Simulation summary

Formula; Space group; System; Functional; Remark; Result; experiment
HfVO4; P21; spins ferromagnetic; PBE+U; -; net magnetic moment 0.17 μB/atom; -
2H-CuInO2; P63/mmc; +1.2% biaxial strain in the (0001) plane; r2SCAN+D3(BJ); without LO-TO splitting; highest zone-center phonon frequency 730 cm-1; unstrained CuInO2 (3-layer polytype, R-3m): highest zone-centre phonon 678 cm⁻¹ (powder, Raman)
SrMgTe2; P4/mmm; -; MACE-MPA-0 (machine-learned potential); -; "elastic constant C44 18.49 GPa; Poisson's ratio (Hill average) 0.241; longitudinal speed of sound in a polycrystal 3.859 km/s; transverse speed of sound in a polycrystal 2.255 km/s; elastic Debye temperature 232.0 K"; -
RuW2NbO8; Cmmm; -; DFT-LDA; doubtful; density of states within about 0.4 eV of the Fermi level 0.315 states/eV per atom; -
Ge3Si3N8; R-3m; -2.4% uniaxial strain along [0001]; PET-OMAD-S (machine-learned potential); -; volume 8.9 Å³/atom; -
NbWS4; -; nanosheet, -2% uniaxial strain in its plane, at right angles to a shortest lattice vector; DFT-LDA; -; work function 6.17 eV; -
ZnMn2Te4; Fd-3m; -0.8% biaxial strain in the (110) plane; GGA-PBE; -; volume 26.9 Å³/atom; -
Pb3HfSn2S9; Cmmm; -; PET-MAD-S 1.6 (machine-learned potential); -; lowest optical phonon at the zone centre (negative if imaginary) -134.6 cm⁻¹; -
InHgB2C2; P-3m1; -; r2SCAN+rVV10; -; volume 12.5 Å³/atom; -
Cu2S; I41/amd; +0.75% biaxial strain in the (001) plane; GGA-PBEsol; -; "lattice constant a 6.906 Å; lattice constant c 3.752 Å; density 5.908 g/cm³; mean distance to the nearest neighbour 2.227 Å; shortest distance from S to its first shell of neighbours 2.227 Å; longest distance from S to its first shell of neighbours 2.227 Å"; unstrained Cu2S (orthorhombic): density 5.6 g/cm³ (298 K)
L10 NiFe; P4/mmm; +3% biaxial strain in the (100) plane; GGA-PBEsol; -; "density of states within about 0.2 eV of the Fermi level 0.667 states/eV per atom; mean Fermi velocity 4.460 10⁵ m/s; spin polarisation near the Fermi level -40.33 %; largest spin moment on one atom 2.601 μB; energy relative to the unstrained cell 26.27 meV/atom; mean in-plane stress, positive in tension 12.52 GPa"; unstrained Fe0.5Ni0.5 (alloy, Fm-3m): ordered moment 2.6 μB (for Fe, neutron diffraction and magnetometry)
WMoTe4; Pm; -; rev-vdW-DF2; doubtful: it includes the strain energy of another functional's geometry; formation energy -0.10 eV/atom; -
GaAlAsSb; R3m; +1% uniaxial strain along [0001]; GGA-PBEsol; -; volume 25.9 Å³/atom; -
Zr2CN; P4/mmm; -; DFT-LDA; -; volume 12.1 Å³/atom; -
NaNiGeO4; P212121; -; r²SCAN; -; net magnetic moment 0.00 μB/atom; -
CdAl2S4; I-4; at 4 GPa; GGA-PBEsol; -; "lattice constant a 5.356 Å; lattice constant c 9.939 Å; density 3.431 g/cm³; mean distance to the nearest neighbour 2.275 Å"; "CdAl2S4 (tI14 defect sphalerite superstructure, I-4) at ambient pressure: a = 5.56, c = 10.32 Å; CdAl2S4 (thiogallate, I-4) at ambient pressure: density 3.06 g/cm³"